DFT results

We ran r²SCAN on ordered CdAlSi0.5Ge0.5O4F [C2, No. 5] and found that its volume is 10.9 Å³ per atom.
We ran GGA-PBEsol on the titanium gallium nitride Ti2GaN [P6_3/mmc, No. 194] (ε_[0001] = +2.25%, uniaxial) and found that its volume is 12.8 Å³ per atom.
When the strontium calcium selenide Sr2CaSe3 [Cmcm, No. 63] is calculated with SevenNet-0+D3(BJ) (machine-learned potential), the volume is 28.8 Å³ per atom.
We ran GFN1-xTB (tight binding) on ordered AgCl0.5I0.25Br0.25 [C2, No. 5] and found that its volume is 30.7 Å³ per atom.
When the niobium tin sulfide Nb2Sn3S10 [C2/m, No. 12] is calculated with rVV10, the volume is 23.2 Å³ per atom.
When SrHg2P2 [P-3m1] is calculated with GGA-PBEsol, the volume is 23.5 Å³ per atom.
When the titanium indium arsenide Ti4InAs3 [P6_3/mmc, No. 194] is calculated with GGA-PBEsol, the volume is 17.8 Å³ per atom.
We ran r²SCAN on ordered Ti0.75Zr0.25C [Cmmm, No. 65] and found that its volume is 10.9 Å³ per atom.
When Pt3Ni intermetallic [P4/mmm, No. 123] is calculated with r²SCAN, the volume is 14.3 Å³ per atom.
We ran PET-OMat-S (machine-learned potential) on Heusler SnFe2Ti [Fm-3m, No. 225] and found that its volume is 13.8 Å³ per atom. As measured, it has a volume of 14.01 Å³/atom (diffraction).
When the sodium silver lead selenide NaAgPbSe2 [P2/c, No. 13] is calculated with r²SCAN, the volume is 27.5 Å³ per atom.
When In2PdBr4Cl2 [I4/mmm, No. 139] (ε_[001] = -1%, uniaxial) is calculated with SevenNet-0 (machine-learned potential), the volume is 29.6 Å³ per atom.
When CoPt2 intermetallic [I4_1/amd, No. 141] (NSP calculation) is calculated with GGA-PBEsol, the volume is 13.4 Å³ per atom.
We ran rev-vdW-DF2 on bismuthinite (Bi2S3) and found that its volume is 25.0 Å³ per atom. Experimentally, it has a volume of 25.11 Å³/atom (diffraction).
We ran GGA-PBEsol on HgAg2GeO4 [Fmm2, No. 42] and found that its volume is 14.9 Å³ per atom.
When GeO2 [C2/m, No. 12] is calculated with GGA-PBEsol, the volume is 9.9 Å³ per atom. When GeO2 (P42/mnm) is measured, the volume is 9.22 Å³/atom (diffraction).